Calculated properties

formula, symmetry, system, expt., method, remark, result
BaGa5Si3, Pm, -, -, r2SCAN, -, cell volume per atom 22 Å³/atom
HfNSc2, C2/m, -, -, r2SCAN, -, E_f -0.9 eV atom⁻¹
Rh4SbTe3, P6_3/mmc, -, -, r2SCAN, -, "orientationally averaged coefficient of linear thermal expansion α_L at room temperature from fully quasiharmonic r²SCAN calculations 13.8 ppm/K; absolute ratio of negative- to positive-Grüneisen mode contributions to thermal expansion at room temperature, calculated with r²SCAN 0.00 %"
C3Zr4, R-3m, -, -, r2SCAN, -, E_f -0.9 eV atom⁻¹
V3Mn, R-3m, "double counting: fixed, bands: pbesol, kelvin: 600", -, "PBEsol+DMFT at 600 K with a fixed double counting, paramagnetic", -, theoretical paramagnetic-phase band gap from dynamical mean-field theory 0.0 eV; correlation-induced mass enhancement calculated with DMFT 1.29; γ per formula unit (DMFT) 11.5 mJ/(mol K²); largest long-lived local moment along one axis in paramagnetic DMFT 0.28 μ_B; maximum instantaneous local moment along a single axis (DMFT) 2.02 μ_B
FeHLaSi, P4/mmm, -, "FeHLaSi (ZrCuSiAs type, P4/nmm): band gap = 0 eV (a metal, no gap)", "PBEsol+DMFT at 600 K with a fixed double counting, paramagnetic", -, theoretical paramagnetic-phase band gap from dynamical mean-field theory 0.0 eV; correlation-induced mass enhancement calculated with DMFT 1.90; γ per formula unit (DMFT) 18.4 mJ/(mol K²); maximum instantaneous local moment along a single axis (DMFT) 1.98 μ_B; largest long-lived local moment along one axis in paramagnetic DMFT 0.90 μ_B
Rh3WO8, Immm, -, -, r2SCAN, -, E_f -1.4 eV atom⁻¹
BS5SrW, P-1, -, -, r2SCAN, -, theoretical band gap 1.1 eV
Fe2Co2B, Pmmn, -, -, r2SCAN, -, density 7.96 g/cm³; decomposition energy ΔE_d (compound minus competing phases) 28 meV atom⁻¹; crystal binding energy relative to isolated atoms 5.21 eV atom⁻¹; D(E_F) 0.33 per eV per atom
Bi3ScSn2, Pbam, -, -, r2SCAN+rVV10, -, cell volume per atom 29 Å³/atom
AlGaS3, I4_1/amd, without spin polarization, -, r2SCAN+rVV10, -, theoretical smallest valence-to-conduction band separation at the same k-point 1.47 eV
Fe2Rh3Si, R-3m, -, -, r2SCAN, -, density 9.28 g/cm³; decomposition energy ΔE_d (compound minus competing phases) 40 meV atom⁻¹; crystal binding energy relative to isolated atoms 5.50 eV atom⁻¹; D(E_F) 0.54 per eV per atom
BiNbO3, F-43m, -, -, r2SCAN+rVV10, -, E_f -2.1 eV atom⁻¹
BCoNi, Fmmm, (311) surface plane, -, r2SCAN, -, vacuum work function 5.0 eV
Co2N5TaZr2, P-3m1, -, -, r2SCAN, -, cell volume per atom 13 Å³/atom
Cr6Si5, Ibam, -, -, r2SCAN, the magnetic order is undecided, net magnetic moment μ 0.3 μB/atom
BInS3, P-1, -, -, r2SCAN+rVV10, -, E_f -0.6 eV atom⁻¹
Ba2La2NiAs4, Fd-3m, -, -, r2SCAN, -, density 5.39 g/cm³; decomposition energy ΔE_d (compound minus competing phases) 136 meV atom⁻¹; crystal binding energy relative to isolated atoms 4.39 eV atom⁻¹; D(E_F) 0.41 per eV per atom
CuSbSe2, Cmc21, (110) surface, -, r2SCAN, -, specific surface energy 0.2 J/m2
Rb3AuO (rubidium auride oxide), P6_3/mmc, -, -, r2SCAN, -, E_f -0.8 eV atom⁻¹
FeOBr (iron oxybromide), Pmmn, -, -, r2SCAN+U+rVV10, -, "E(trial's own order) − E(lowest order found, collinear or not) 5.0 meV per magnetic atom; energy gain of noncollinear order at fixed geometry 0.0 meV per magnetic atom; energy gain of noncollinear order over the lowest collinear state 0.0 meV per magnetic atom; energy gain of noncoplanar order over the lowest coplanar or collinear state 0.0 meV per magnetic atom; ΔE = E(FM) − E(lowest order, noncollinear included) 112 meV per magnetic atom; μ₀M (noncollinearity allowed) 0.00 T"
CaCr2O4 (calcium chromite), C2/m, -, CaCr2O4 (Pmmn): volume = 11.79 Å³/atom (diffraction), r2SCAN+U, -, cell volume per atom 12 Å³/atom
Zr6AlGe, P42, -, -, r2SCAN, the magnetic order is undecided, maximum on-site magnetic moment 0.18 μ_B; μ_0M_s 0.00 T; magnitude of the spin polarisation of the Fermi-level density of states 0.00 %; E(lowest non-FM order) − E(FM) -1 meV per magnetic atom
La4Ni2Ru, I-42d, -, -, r2SCAN, -, cell volume per atom 25 Å³/atom
Mo2NaO4, C2/c, -, -, r2SCAN+U, -, E_f -2.0 eV atom⁻¹
GeSe6Y2Zr, Fdd2, without spin polarization, -, r2SCAN+rVV10, -, theoretical smallest valence-to-conduction band separation at the same k-point 1.61 eV
ZrN, P63/mmc, no spin, ZrN (Fm-3m): volume = 11.99 Å³/atom (diffraction), r2SCAN, -, cell volume per atom 14 Å³/atom
TaAu2, I4/mmm, -, -, r2SCAN, -, cell volume per atom 17 Å³/atom
CoZn, P4/mmm, -, -, r2SCAN, -, E_f 0.0 eV atom⁻¹
CoBTe3, P-3m1, -, -, r2SCAN+rVV10, -, cell volume per atom 22 Å³/atom
orthorhombic nickel germanide, -, reaction: uptake_S, -, the RPA on a reaction (on r2SCAN's orbitals), -, energy released on reaction with solid S (RPA) 0.68 eV per S atom
OScSr, P2/c, -, -, r2SCAN, -, maximum on-site magnetic moment 0.21 μ_B; μ_0M_s 0.00 T; magnitude of the spin polarisation of the Fermi-level density of states 0.00 %; E(lowest non-FM order) − E(FM) -45 meV per magnetic atom